compound, symmetry, case, functional, volume [Å³ per atom], experiment
BaMgW₂O₈, I-4m2, -, PBEsol, 16, -
Nb4ZnGeC2, P-6m2, -, r2SCAN, 14, -
Ti₅Ga, Cmmm, -, HISS, 16, -
K₃BiF₆, R3, -, vdW-DF-cx, 20, -
Si3Ge2Sn, P3m1, -, PBEsol, 23, -
Ba₂V₃O₉, P2₁, -0.5% (001) biaxial strain, HSE06, 15, unstrained Ba2V3O9 (P21): volume 14.70 Å³/atom (diffraction)
Ga₄NP₂As, Pmm2, -, GFN1-xTB (tight binding), 20, -
HfNi₂Si₂, Fmmm, -, PBEsol, 13, -
BaO₂, Immm, -, vdW-DF2, 20, BaO2 (I4/mmm): volume 16.33 Å³/atom (diffraction)
Ba2GaO3Cl, P4/nmm, -, MACE-MPA-0 (machine-learned potential), 19, -
InPO₄, I-4, -, SevenNet-0 (machine-learned potential), 19, InPO4 (Cmcm): volume 11.75 Å³/atom (diffraction)
HfMo₅Ge₂, P-4m2, -, r2SCAN, 16, -
Rb₃K₂I₅, Immm, -, r2SCAN+D3(BJ)-ATM, 45, -
Zr3Nb3C4, C2, -, r2SCAN+D3(BJ)-ATM, 14, -
La₂NiN₂, I4/mmm, -, PBEsol, 16, -
GeSi₃, P3m1, -1.2% (0001) biaxial strain, WC, 20, -